Calculated properties

Pb3(BO3)2 (C2/m)
functional: r2SCAN+rVV10
mean atomic volume: 14.8 Å^3/atom

hexagonal BaZn(BO<sub>3</sub>)F (P-6, no. 174)
functional: G0W0 from r2SCAN
calculated QP gap at the G0W0 level: 6.49 eV
experiment: optical gap 5.56 eV (UV cut-off)

rhombohedral indium(II) sulfide (R-3m, no. 166)
functional: r2SCAN+rVV10
formation enthalpy: -0.69 eV atom⁻¹
experiment: InS (Pnnm): formation enthalpy -138.1 kJ/mol (298.15 K)

tetragonal LaTi<sub>2</sub>Rh<sub>2</sub> (I4/mmm, no. 139)
functional: r2SCAN
formation enthalpy: -0.69 eV atom⁻¹

Hf3Ni4Ge4 (Immm), (001) surface, slab: large
functional: r2SCAN
ΔE<sub>ads</sub>(CO) at the r²SCAN level: -2.63 eV

cubic Na<sub>8</sub>SnSb<sub>4</sub> (111) surface (Fd-3m, no. 227)
functional: r2SCAN+rVV10
E<sub>vac</sub> − E<sub>VBM</sub>: 3.03 eV

AuCu3-type YTl<sub>3</sub> (110) surface
functional: r2SCAN
specific surface energy: 0.67 J m⁻²

tetragonal Hf<sub>2</sub>Sb<sub>3</sub>Te (P4mm, no. 99)
functional: r2SCAN+rVV10
modulus of rigidity: 45 GPa
Young's modulus (Y): 116 GPa

double perovskite Ba<sub>2</sub>YSbO<sub>6</sub>
functional: HSE06
min[E<sub>CB2</sub>(k) − E<sub>CB1</sub>(k)] for k near the CBM (HSE06, up to 5 eV): 0.42 eV

CaPdF6 (R-3)
functional: PBE0
mean atomic volume: 15.7 Å^3/atom
experiment: volume 14.18 Å³/atom (diffraction)

triclinic In<sub>5</sub>SnSb<sub>3</sub>Te (P1, no. 1)
functional: r2SCAN+rVV10
elongation of the Wulff shape: 1.06
flatness of the Wulff polyhedron: 1.02
weighted surface energy of the Wulff shape: 0.56 J m⁻²
5 nm particle formation energy: -0.041 eV atom⁻¹
Wadell sphericity of the Wulff polyhedron: 0.941

tetragonal zirconium(IV) oxide (103) surface (P4<sub>2</sub>/nmc, no. 137)
functional: r2SCAN+rVV10
specific surface energy: 1.55 J m⁻²
experiment: ZrO2 (tetragonal, P42/nmc): mean surface energy 0.9 J/m² (nanostructure, surface enthalpy, nanocrystalline samples, area from XRD crystallite size, oxide melt solution calorimetry)